Calculated properties

| Crystal | Space group | System | Method | Remark | Result | observed |
|---|---|---|---|---|---|---|
| MgRuAs | P-62m | (10-10) face, film thickness 11.6 Å | HSE12 | - | density of states within about 0.2 eV of the Fermi level 0.338 states/eV per atom | - |
| Y3Ni7Ge4 | C2/m | - | HSE06 hybrid DFT | - | density of states within about 0.4 eV of the Fermi level 0.457 states/eV per atom | - |
| GaBiO4 | Cmmm | (010) surface, 10.1 Å film | HSE06 hybrid DFT | - | electron affinity 7.38 eV | - |
| ordered Mg0.5Zn0.5SnO2 | Pm | - | HSE06+D3(BJ) | - | calculated widest gap near the Fermi level 2.282 eV; calculated gap between filled and empty levels 2.282 eV | - |
| LiO2Cl | P4_2/ncm | isolated sheet, 1-layer | evGW0@r2SCAN | doubtful | calculated smallest direct gap 7.711 eV | - |
| BaCrS2 | P4/nmm | iron atom occupying a chromium lattice site, substituted fraction x = 1/8 | SCAN+rVV10 | - | calculated widest gap near the Fermi level 0.597 eV; calculated gap between filled and empty levels 0.597 eV | - |
| ZrPt5Sb | P4/mmm | tantalum atom occupying a zirconium lattice site, substituted fraction x = 1/4 | mBEEF | doubtful: it includes the strain energy of another functional's geometry | substitution energy 1.73 eV | - |
| NbWS2Se2 | P3m1 | neutral Se vacancy (site 4 of 4), 48-atom cell, from the pure elements | optB88-vdW | - | formation energy 2.19 eV | - |
| rock-salt strontium polonide | - | - | rev-vdW-DF2 | - | volume 40.2 Å³ per atom | volume 39.23 Å³/atom (diffraction) |
| Sc4ZnS2 | P2_1/m | nitrogen atom occupying a sulfur lattice site, substituted fraction x = 1/8 | r2SCAN+D3(BJ)-ATM | doubtful: it includes the strain energy of another functional's geometry | substitution energy 0.37 eV | - |
| LuFeNO | P4/mmm | (110) face, film thickness 4.6 Å | r2SCAN meta-GGA | doubtful: it includes the strain energy of another functional's geometry | surface energy 0.84 J/m² | - |
| YScAl2 | P4/mmm | - | DFT (PBEsol) | - | density of states within about 0.4 eV of the Fermi level 0.482 states/eV per atom; shear modulus (Hill average) 39.22 GPa; Young's modulus (Hill average) 99.92 GPa; energy of mixing from YAl and ScAl in the Pm-3m structure 34.62 meV/atom; Poisson's ratio (Hill average) 0.274; longitudinal speed of sound in a polycrystal 5.789 km/s | - |
| Ta3Al2C | P4_132 | nitrogen atom occupying a carbon lattice site, substituted fraction x = 1/4 | r2SCAN meta-GGA | - | lattice constant a 7.048 Å; mean distance from the doped site to its 6 nearest neighbours 2.193 Å; change in volume per atom -0.617 % | - |
| ZrCu6Ga6 | Immm | - | OFR2 | doubtful: it includes the strain energy of another functional's geometry | formation energy -0.26 eV per atom | - |
| Ti6Ta2Mo | P-3 | (11-20) face, film thickness 11.8 Å | HSE06 hybrid DFT | doubtful: it includes the strain energy of another functional's geometry | surface energy 2.40 J/m² | - |
| CoNi | P-6m2 | gold atom occupying a nickel lattice site, Au doping level: 12.5% | DFT (PBEsol) | - | density of states within about 0.4 eV of the Fermi level 1.115 states/eV per atom; spin polarisation near the Fermi level -71.46 %; net spin moment of the cell 18.44 μB; largest spin moment on one atom 1.783 μB | - |
| Au3Ag | Cmmm | lithium atom occupying a silver lattice site, substituted fraction x = 1/8 | DFT-LDA | doubtful: it includes the strain energy of another functional's geometry | substitution energy -1.06 eV | - |
| Zn5HgTe6 | P31m | - | Stillinger-Weber (force field) | - | volume 29.2 Å³ per atom | - |
| InAuNiSn | P3m1 | - | PBEsol+DMFT | - | largest lasting moment of a d shell in the paramagnet 0.067 μB; largest instantaneous moment of a d shell 0.965 μB | - |
| Rb2OsF6 | P-3m1 | neutral copper interstitial, 27-atom host supercell | r2SCAN+rVV10 | - | net spin moment of the cell 5 μB; largest spin moment on one atom 1.173 μB | - |
| beta-magnesium molybdate | - | manganese atom occupying a magnesium lattice site (site 2 of 2), substituted fraction x = 1/8 | r2SCAN meta-GGA | - | net spin moment of the cell 5 μB; largest spin moment on one atom 4.239 μB | - |
| o-LuFeO3 | - | (001) face, film thickness 10.1 Å | r2SCAN meta-GGA | - | ionization energy 4.43 eV | - |
| Hf2ZnC | P6_3/mmc | (10-10) face, film thickness 14.0 Å | HSE06 hybrid DFT | doubtful: it includes the strain energy of another functional's geometry | surface energy 2.21 J/m² | - |
| Hf4TaN4 | I4/m | (001) face, film thickness 6.8 Å | SCAN+rVV10 | doubtful: it includes the strain energy of another functional's geometry | surface energy 2.06 J/m² | - |
| LaRhNiAl2 | P4/nmm | - | DFT (PBEsol) | without LO-TO splitting | highest zone-center phonon 340 cm⁻¹ | - |
| ScRh4 | C2/m | lanthanum atom occupying a scandium lattice site, substituted fraction x = 1/6 | r2SCAN meta-GGA | - | lattice constant a 8.719 Å; lattice constant b 3.947 Å; lattice constant c 6.172 Å; mean distance from the doped site to its 12 nearest neighbours 2.866 Å; change in volume per atom 2.304 % | - |
| IrRh2Pt | R-3m | - | vdW-DF-cx | - | density of states within about 0.2 eV of the Fermi level 1.314 states/eV per atom; mean Fermi velocity 4.550 10⁵ m/s | - |
| ordered In0.5Ga0.5As | I-42m | neutral arsenic monovacancy (next to 1 Ga and 3 In), relative to the pure elements, supercell of 32 atoms | r2SCAN meta-GGA | - | formation energy 2.72 eV | - |
| calcium chloride | P4_2/mnm | (101) face, film thickness 10.4 Å | DFT (PBEsol) | - | electron affinity 2.09 eV | - |
| Rb2NaAsF6 | Fm-3m | Mg substituting for Na, 1 in 4 | PET-OMat-S (machine-learned potential) | - | substitution energy -0.29 eV | - |
| PbGeSi14C4 | P1 | - | GFN1-xTB (tight binding) | - | energy of mixing from GeSi7C2 and PbSi7C2 in the Cm structure -3.728 meV/atom | - |
| CaPt2Ga2 | P4/nmm | (100) surface, 6.1 Å film | HISS+SOC | - | density of states within about 0.2 eV of the Fermi level 0.221 states/eV per atom | - |